Ca2Hf5O12 in P1, no. 1 / hybrid DFT (HSE06) / formation enthalpy -3.53 eV/atom
(100) MgCo2O4 surface in P4_122, no. 91 / DFT (r2SCAN) (remark: may be polar) / surface energy 1.71 J/m²
LaBe2B3O8 in Cc, no. 9 / r2SCAN+rVV10 / formation enthalpy -2.97 eV/atom
Mg2MnCu3Sb3 in Imm2, no. 44, double counting: following, bands: r2scan, kelvin: 600 / r2SCAN+DMFT at 600 K (remark: with mostly assumed scattering) / paramagnetic-state power factor at 600 K from dynamical mean-field theory 0.1 μW/(cm K²) / paramagnetic DMFT electronic thermal conductivity at 600 K 1.5 W/(m·K)
VO2 in I4/m, no. 87 / r2SCAN+U / formation enthalpy -2.40 eV/atom; vs lab value: VO2 (P21/c): formation enthalpy -716.1 kJ/mol, or -2.474 eV/atom (298 K)
Cs3Ag in P-62m, no. 189 / DFT (r2SCAN) / mass per unit volume 2.47 g/cm³ / formation energy with respect to competing phases 52 meV/atom / cohesive energy of the solid 1.18 eV/atom / electronic DOS g(E_F) 0.78 per eV per atom
Pb4Al6O12Te in I-43m, no. 217, temperature: 300 / Boltzmann equation in the hybrid HSE06 / HSE06-BTE ⟨κ_l⟩ at 300 K 1.38 W/(m·K) / lattice thermal conductivity along the least conductive direction at 300 K (BTE, HSE06) 1.38 W/(m·K) / highest-to-lowest directional ratio of lattice thermal conductivity κ_l at 300 K obtained by solving the BTE with HSE06 1.00 / mean relative phonon linewidth at 300 K (BTE, HSE06) 5.06 %
CdIn6As4Se4 in F-43m, no. 216 / hybrid DFT (HSE06) / calculated E_g 0.67 eV
Fe2CoPd in Fm-3m, no. 225 / DFT (r2SCAN) / net magnetization 2.15 μB/atom
(114) ordered Cs2.5Rb0.5InBiAs surface in C2, no. 5 / r2SCAN+rVV10 (remark: perhaps lowered by a distortion) / surface energy 0.26 J/m²
Al7B18 in P6/mmm, no. 191 / DFT (r2SCAN) / G-modulus 115 GPa / Young's modulus 287 GPa
As2Se5 in Ama2 / hybrid DFT (HSE06) / calculated direct band gap 1.78 eV
InSbS3 in P2_1/m, no. 11 / r2SCAN+rVV10 / formation enthalpy -0.52 eV/atom
aragonite-type LaBO3 / hybrid DFT (HSE06) / net magnetization 0.00 μB/atom
ThZrTe6 in Pm, no. 6 / r2SCAN+D4 / calculated E_g 0.27 eV
K2NaTlZn6O8 in P2_1, no. 4, temperature: 400 / DFT (r2SCAN) / phonon thermal conductivity along the c axis at 400 K from r2SCAN Boltzmann transport calculations 1.20 W/(m·K)
CsTa3O8 in R-3m, no. 166 / hybrid DFT (HSE06) / calculated direct band gap 4.54 eV / calculated band gap including spin-orbit coupling 4.46 eV / mass per unit volume 7.17 g/cm³ / formation energy with respect to competing phases 51 meV/atom
Zn2Ga3RhO8 in R-3m, no. 166 / DFT (r2SCAN) / bulk modulus 198 GPa
NaWO3 in Pm-3m, no. 221 / DFT (r2SCAN) / V/N 11.7 Å^3/atom; vs lab value: volume 11.50 Å³/atom (diffraction)
(113) Na4Ag2O surface in P4/nmm, no. 129 / DFT (r2SCAN) / surface energy 0.32 J/m²
FeAsO4 in I4_1md, no. 109 / r2SCAN+U / V/N 9.9 Å^3/atom; vs lab value: FeAsO4 (P21/c): volume 12.36 Å³/atom (diffraction)
GeSe in R-3m, no. 166 / r2SCAN+rVV10 / formation enthalpy -0.24 eV/atom; vs lab value: GeSe (Pnma): formation enthalpy -50.3 kJ/mol, or -0.26066 eV/atom (298.15 K)
hcp Co in P63/mmc, (10-11) surface / DFT (r2SCAN) / surface energy 2.46 J/m²; vs lab value: Co (β (HCP), P63/mmc): mean surface energy 2.1 J/m²
α-SnO / r2SCAN with the gap of HSE06, with independent particles / k (film, λ = 248 nm) 1.69 / film refractive index at 248 nm 2.58
K3SbS3 in P2_13, no. 198 / r2SCAN+rVV10 / mass per unit volume 2.69 g/cm³ / formation energy with respect to competing phases -107 meV/atom / cohesive energy of the solid 3.29 eV/atom
NaSiB3 in R-3m, wavelength: 355, thickness: 2000, diameter: 50, bias: 3, gap: HSE06, bands: semilocal, shift: -0.2 / a photodiode's simulation (drift-diffusion from r2SCAN+rVV10 and HSE06, with an input set by hand) (remark: with an input set by hand) / bandwidth (BW) as a photodiode 3.00 GHz / quantum efficiency η at λ = 355 nm 100 % / product of 3 dB bandwidth and QE 3.00 GHz / J_sat 232.0 A/cm²
(10-17) Ti4N3 surface in R-3m, no. 166 / DFT (r2SCAN) / surface energy 1.73 J/m²
Zn5(CN2)4(OH)F in Imm2 / r2SCAN+rVV10 / mass per unit volume 3.41 g/cm³ / formation energy with respect to competing phases 40 meV/atom / cohesive energy of the solid 4.65 eV/atom
Cs7NbBi2Sb2 in Pmn2_1, no. 31 / r2SCAN+rVV10 / mass per unit volume 4.93 g/cm³ / formation energy with respect to competing phases 53 meV/atom / cohesive energy of the solid 2.42 eV/atom
(110) RuSiSe surface in Pmn2_1, no. 31 / DFT (r2SCAN) / surface energy 1.05 J/m²
ScHfInN in P-6m2, no. 187 / DFT (r2SCAN) / G-modulus 92 GPa / Young's modulus 223 GPa
Lu2S3 in R-3c / DFT (r2SCAN) / r2SCAN-calculated ε_inf 5.76